tetragonal YAu₂Ge₂ (space group I4/mmm), at 3 GPa | HSEsol | mean atomic volume: 18.7 Å3/atom
RbLiCdS2 (space group I-4m2) | DFT (LDA) | mean atomic volume: 22.2 Å3/atom
orthorhombic GeSi₃O₈ (space group Cmmm) | r²SCAN-L | mean atomic volume: 8.2 Å3/atom
hexagonal LiAgSe (space group P6₃/mmc) | PET-MAD-S 1.6 (machine-learned potential) | mean atomic volume: 19.3 Å3/atom
Hf2PdSi2 (space group Immm), at 1.5 GPa | DFT-HSE06 | mean atomic volume: 16.4 Å3/atom
tetragonal RbK₂ReO₄ (space group I4̄), -1.6% biaxial strain parallel to (001) | SevenNet-0 (machine-learned potential) | mean atomic volume: 20.8 Å3/atom
Rb2YBiTe4 (space group P2/m) | DFT-PBEsol | mean atomic volume: 36.9 Å3/atom
cubic BaAsO₃ (space group Fm3̄m) | MACE-MPA-0+D3(BJ) (machine-learned potential) | mean atomic volume: 13.5 Å3/atom
η-manganese(II) nitride, -1.5% biaxial strain parallel to (001) | DFT-HSE06 | mean atomic volume: 11.0 Å3/atom
Ruddlesden–Popper Cs2CdCl4 (space group I4/mmm) | DFT-r2SCAN | mean atomic volume: 33.9 Å3/atom; vs measured: volume = 33.36 Å³/atom (diffraction)
hexagonal YHBrI (space group P6₃mc), at 3 GPa | vdW-DF-cx | mean atomic volume: 21.8 Å3/atom
A15 Ta₃Au, +1% biaxial strain parallel to (001) | DFT-PBEsol | mean atomic volume: 17.6 Å3/atom; vs measured: unstrained Ta3Au (Pm-3n): volume = 17.78 Å³/atom (diffraction)
tetragonal LaYCdZn (space group P4mm) | DFT-r2SCAN | mean atomic volume: 26.2 Å3/atom
rhombohedral KErS₂ (space group R3̄m) | DFT-HSE06 (remark: not the ground state) | mean atomic volume: 25.6 Å3/atom; vs measured: volume = 25.17 Å³/atom (296 K, diffraction)
rock-salt calcium oxide, at 12 GPa | DFT (LDA) | mean atomic volume: 12.1 Å3/atom; vs measured: CaO (Fm-3m) at ambient pressure: volume = 13.97 Å³/atom (293 K, diffraction)
monoclinic La₄Se₃SAt₄ (space group Cm) | r²SCAN+D3(BJ) | mean atomic volume: 38.3 Å3/atom
orthorhombic Hf₂ZrTiO₈ (space group Cmm2), -2.4% biaxial strain parallel to (001) | CHGNet 0.3.0 (machine-learned potential) | mean atomic volume: 12.0 Å3/atom
rhombohedral In₄AlN₅ (space group R3m) | DFT-PBEsol | mean atomic volume: 14.5 Å3/atom
hexagonal ZrC (zirconium carbide) (space group P6/mmm) | TM | mean atomic volume: 13.4 Å3/atom; vs measured: ZrC (Fm-3m): volume = 12.98 Å³/atom (298 K, diffraction)
AgAl (space group P42/mmc) | AM05 | mean atomic volume: 16.1 Å3/atom; vs measured: AgAl (R-3m): volume = 17.18 Å³/atom (diffraction)
trigonal MgZn₅Te₆ (space group P3̄1m) | DFT-r2SCAN | mean atomic volume: 24.2 Å3/atom
monoclinic In₂AlGaP₃As (space group Cm), +1% biaxial strain parallel to (010) | DFT-r2SCAN | mean atomic volume: 23.9 Å3/atom
rhombohedral Zn₅Se₂Te₃ (space group R3m) | Hartree-Fock | mean atomic volume: 29.2 Å3/atom
cubic CuNiH₃ (space group Pm3̄m) | DFT (LDA) | mean atomic volume: 6.2 Å3/atom